Calculated properties

monoclinic SnPtS3Se (space group C2/m, monoclinic) by PET-OMAD-S (machine-learned potential) -> ΔH_f -0.44 eV atom⁻¹
rhombohedral bismuth indate (space group R3c, rhombohedral) by MACE-MPA-0+D3(BJ) (machine-learned potential) -> atomic volume 14.6 Å³/atom; vs experiment: BiInO3 (Pna21): volume 13.99 Å³/atom (diffraction)
monoclinic Rb3KN4F2 (space group Cm, monoclinic) by HSE06 -> density of electronic states g(E) within roughly 0.4 eV on either side of the Fermi level 0.341 states/eV per atom, ΔE_mix vs. C2/m K2N2F and C2/m Rb2N2F 3.057 meV atom⁻¹
hexagonal W2Se3Te (space group P-6m2, hexagonal) by r²SCAN+D3(BJ) -> Hill-averaged shear modulus G_H 38.05 GPa, Hill-averaged Young's modulus 91.26 GPa, c11 188.7 GPa, c12 37.14 GPa, c13 11.05 GPa